Crystal  Space group  System  Method  Calculated VBM–CBM gap [eV]  lab value
hexagonal HfZrN2  P-6m2, no. 187  +1.6% biaxial strain in the (0001) plane  PBE  0.0  -
orthorhombic Nb2PtPdSi2  Pmn2_1, no. 31  -  PBEsol  0.0  -
paraelectric lithium metaniobate  R-3c, no. 167  -  PBE  2.6  LiNbO3 (R3c): optical gap = 3.95 eV (taking the gap as indirect, at an unstated temperature, by optical absorption, on a near-stoichiometric single crystal)
1T-hafnium(IV) sulfide  P-3m1, no. 164  -3% biaxial strain in the (0001) plane  r²SCAN  0.7  unstrained HfS2 (CdI2-type layered hexagonal, P-3m1): band gap = 2.01 eV (single crystal, 300 K, optical absorption)
AlPS4  P-42c  -  GW (G0W0 from PBE)  4.0  -
monoclinic CdSn3O4  Cm, no. 8  -  GW (G0W0 from PBEsol)  1.2  -
cubic MgLi2  Fd-3m, no. 227  +2% biaxial strain in the (001) plane, other dimensions held  PBEsol  0.0  -
monoclinic Cd2Al3GaS8  C2, no. 5  -  PBEsol  2.6  -
InAlAsBi  R3m  -  r2SCAN+D3(BJ)  0.0  -
hexagonal KPb2AsF2  P-6m2, no. 187  at 2 GPa  revPBE  0.2  -
L10 MnNi  -  at 6 GPa  r²SCAN  0.0  MnNi (L1_0, P4/mmm) at ambient pressure: band gap = 0 eV (a metal, no gap)
tetragonal IrCo2Ni  P4/mmm, no. 123  at 16 GPa  PBE  0.0  -
hexagonal Al2SeS  P-6m2, no. 187  -  HSE06@PBE  1.9  -
tetragonal zirconium(IV) oxide  -  -1% biaxial strain in the (001) plane  GW (G0W0 from PBE)  5.6  unstrained ZrO2 (tetragonal, P42/nmc): band gap = 5.8 eV
trigonal GaAl2PAs2  P3m1, no. 156  +0.75% uniaxial strain along [0001]  HSE06@PBE  2.0  -
tetragonal Cu2InAlS4  I-4, no. 82  +2% biaxial strain in the (001) plane, other dimensions held  PBE  0.5  -